At the DFT (r2SCAN) level, monoclinic CaLaCoNbO₆ (P2₁) shows a mean atomic volume of 12 Å³/atom.
At the r2SCAN+rVV10 level, AgZn2GaS4 (I-4) shows an incompressibility of 78 GPa.
At the DFT (r2SCAN) level, the tetragonal CaGa₂SnN₄ (110) surface (I4̄2m) shows a specific surface energy of 1.4 J m⁻².
At the DFT (r2SCAN) level, rhombohedral NiPd (R3̄m) shows a largest local moment of 1.04 μ_B, a spontaneous magnetization of 0.52 T, a magnitude of the spin polarisation P at the Fermi energy of 45 % and a ferromagnetic stabilization energy relative to the lowest competing magnetic order of 101 meV per magnetic atom.
According to the RPA on formation and cohesion (on r2SCAN's orbitals), MoAlB MAB phase has an E_coh (RPA) of 5.51 eV atom⁻¹ and a formation energy in the random phase approximation of -0.45 eV atom⁻¹. As measured, it has a formation enthalpy of -132 kJ/mol, or -0.456 eV/atom (layered orthorhombic MoAlB, ceramic, 298 K, thermal analysis and calorimetry with literature data for MoB and Al).
According to DFT (r2SCAN), monoclinic V₃Se₄ (C2/m) has a mean atomic volume of 19 Å³/atom. Experiment gives it a volume of 18.24 Å³/atom (diffraction).
At the r2SCAN+U+rVV10 level, monoclinic CrTcOF₅·4H₂O (P2₁) shows a modulus of rigidity of 32 GPa and a Young's modulus of 77 GPa.
According to DFT (r2SCAN), the (101) surface of Ca5Sb3O (I4/mcm) has a specific surface energy of 0.7 J m⁻².
According to DFT (r2SCAN), the orthorhombic TiV₂C₂ (103) surface (Immm) has a specific surface energy of 2.3 J m⁻².
At the DFT (r2SCAN) level, tetragonal spinel CuMn₂O₄ shows a D_calc of 5.50 g/cm3, an energy above the lowest-energy combination of other phases of 28 meV/atom, a cohesive energy per atom of 4.81 eV atom⁻¹ and a N(EF) of 0.47 per eV per atom. Experimentally, CuMn2O4 (Fd-3m) has a density of 5.01 g/cm³.
At the DFT (r2SCAN) level, CaTh3As4 (Pm-3m) shows a modulus of rigidity of 51 GPa and a Young's modulus of 130 GPa.
At the DFT (r2SCAN) level, the monoclinic Ca₃V₂O₈ (201̄) surface (C2/m) shows an ionization potential (IP) of 5.5 eV.
According to DFT (r2SCAN), cubic Rb₂LiScF₆ (Fm3̄m) has a modulus of rigidity of 22 GPa and a Young's modulus of 58 GPa.
At the the RPA on the spins' coupling (on r2SCAN+U's orbitals) level, trigonal Cd₂MnTe₃ (P3m1) shows a FM stabilisation energy in the random-phase approximation (RPA) of -14 meV per magnetic atom and an exchange coupling J through a single anion (RPA) of -3.5 meV.
According to DFT (PBEsol), the trigonal HfMnSb₂ (011̄2) surface (P3̄m1) has an E_vac − EF of 4.4 eV.
At the G0W0 from r2SCAN level, hexagonal ScBC (P6₃/mmc) (start: r²SCAN) shows a quasiparticle renormalization factor Z at EF from G₀W₀ on top of r²SCAN of 0.72, a band narrowing at EF from r2SCAN to G0W0 of -1 % and an occupied quasiparticle bandwidth from one-shot GW on r2SCAN of 11.55 eV.
According to DFT (r2SCAN), the (10-11) surface of ZrGe2O6 (P-31m) has a specific surface energy of 1.3 J m⁻².
According to DFT (r2SCAN), tetragonal Fe₅Ni₂ (I4/mmm) (remark: the magnetic order is undecided) has a magnetic moment of 2.2 Bohr magnetons per atom.
According to DFT (r2SCAN), orthorhombic Mg₅Rh₆Sb (Immm) has an energy of decomposition with loss of solid magnesium of 0.98 eV per Mg atom and a first-step mass loss due to Mg release of 4.8 %.
According to hybrid DFT (HSE06), tetragonal Ag₂HgSiS₄ (I4̄2m) has a calculated VBM–CBM gap of 1.5 eV.
At the r2SCAN+D4 level, the (001) surface of P4O3S6 (P21/m) shows an ionization potential (IP) of 7.1 eV.
At the DFT (r2SCAN) level, orthorhombic CaPdSn₂ (Cmcm) shows an incompressibility of 65 GPa.
At the DFT (r2SCAN) level, the tetragonal HfZr₄C₄ (310) surface (I4/m) shows an E_vac − EF of 3.4 eV.
According to DFT (r2SCAN), orthorhombic MnGa₄ (Pnnm) has a largest local moment of 3.95 μ_B, a spontaneous magnetization of 0.00 T, a magnitude of the spin polarisation P at the Fermi energy of 0.00 % and a ferromagnetic stabilization energy relative to the lowest competing magnetic order of -66 meV per magnetic atom. Experiment gives MnGa4 (cubic PtHg4 type, Im-3m) an ordered moment of 0.8 μB (for Mn, 1.5 K, neutron powder diffraction).